compound; space group; system; lab value; method; atomic volume [Å³/atom]
magnetite (ferrosoferric oxide); -; -1% axial strain in the [001] direction; unstrained Fe3O4 (Fd-3m): volume 10.57 Å³/atom (diffraction); GGA-PBEsol; 10.1
marcasite-type cobalt diantimonide; -; ε_biax = -1% in the (010) plane; -; GGA-PBEsol; 19.3
orthorhombic Ni₃B₂MnO₈; Pmc2₁, #26; -; -; PBE+U; 9.6
orthorhombic Ge₂BiTaO₆; Amm2, #38; -; -; MACE-MPA-0 (machine-learned potential); 16.0
hexagonal Fe₃GeC₂; P6₃/mmc, #194; -; -; GGA-PBE; 10.0
cubic perovskite lead metastannate; -; -; PbSnO3 (Fd-3m): volume 15.39 Å³/atom (diffraction); GGA-PBE; 14.4
tetragonal neodymium copper oxide; I4/mmm, #139; -; volume 13.53 Å³/atom (diffraction); CHGNet 0.3.0 (machine-learned potential); 13.9
WZ indium(III) phosphide; -; -; InP (F-43m): volume 25.03 Å³/atom (diffraction); LDA; 24.9
wurtzite indium(III) nitride; P6₃mc, #186; -; volume 15.39 Å³/atom (diffraction); optB88-vdW; 16.0
tetragonal CuZrSi₂; P4/nmm, #129; ε_biax = -1% in the (001) plane; -; LDA; 14.7
rhombohedral AlFeBi₂O₆; R3, #146; -; -; GGA-PBE; 12.3
orthorhombic Re₂YSiC; Cmcm, #63; +0.75% axial strain in the [100] direction; -; GGA-PBEsol; 15.3
monoclinic Sn₂TiZrS₈; C2/m, #12; -; -; PET-OMAD-S (machine-learned potential); 22.0
monoclinic SnCdCu₂O₄; C2/m, #12; ε_biax = -2% in the (001) plane; -; MACE-MPA-0+D3(BJ) (machine-learned potential); 14.0
monoclinic BaPI; Cc, #9; -; -; SevenNet-l3i5 (machine-learned potential); 37.4
trigonal TiMnP₂; P3̄m1, #164; -; -; GGA-PBE; 14.4
rhombohedral In₂B₃N₅; R3m, #160; -; -; PET-OMAD-S (machine-learned potential); 9.4
rock-salt TiN; Fm-3m; +3% biaxial strain in the (001) plane; unstrained TiN (Fm-3m): volume 9.51 Å³/atom (diffraction); MEAM (force field); 10.0
orthorhombic Cr₃B₄; Immm, #71; -; volume 8.20 Å³/atom (diffraction); GGA-PBE; 8.0
4H-SiC; P63mc; started as P63mc; SiC (R3m): volume 10.35 Å³/atom (diffraction); GGA-PBE; 10.5
rhombohedral aluminium sulphide; R3, #146; -; -; GGA-PBEsol; 20.9
Os; P63/mmc; +3% biaxial strain in the (11-20) plane; unstrained Os (P63/mmc): volume 13.99 Å³/atom (diffraction); GGA-PBEsol; 14.6
monoclinic GeCO₄; Cc, #9; -; -; RPBE; 11.9
orthorhombic Cu₃Ni; Cmmm, #65; ε_biax = +1.2% in the (100) plane; -; PET-OMat-S (machine-learned potential); 11.6
trigonal ZrHfGeO₆; P3m1, #156; -; -; MACE-MPA-0 (machine-learned potential); 10.5
orthorhombic SnPN₃; Amm2, #38; -; -; LDA; 13.7
tetragonal Pt₃Cu₈Ni; I4̄m2, #119; -; -; GGA-PBE; 13.1
monoclinic NbTaLa₂O₈; P2, #3; +1% axial strain in the [001] direction; -; GGA-PBEsol; 13.6
monoclinic Zn₃MgSe₄; Cm, #8; -; -; MACE-MPA-0 (machine-learned potential); 24.6
MgCdSn2O4; Pm; -; -; LDA; 16.0
hexagonal cadmium(II) sulfide; -; ε_biax = -1% in the (0001) plane; unstrained CdS (P63mc): volume 25.12 Å³/atom (diffraction); GGA-PBEsol; 24.6
tetragonal PbCsBrCl₂; P4/mmm, #123; +2.25% axial strain in the [001] direction; -; PET-MAD-S 1.6 (machine-learned potential); 39.0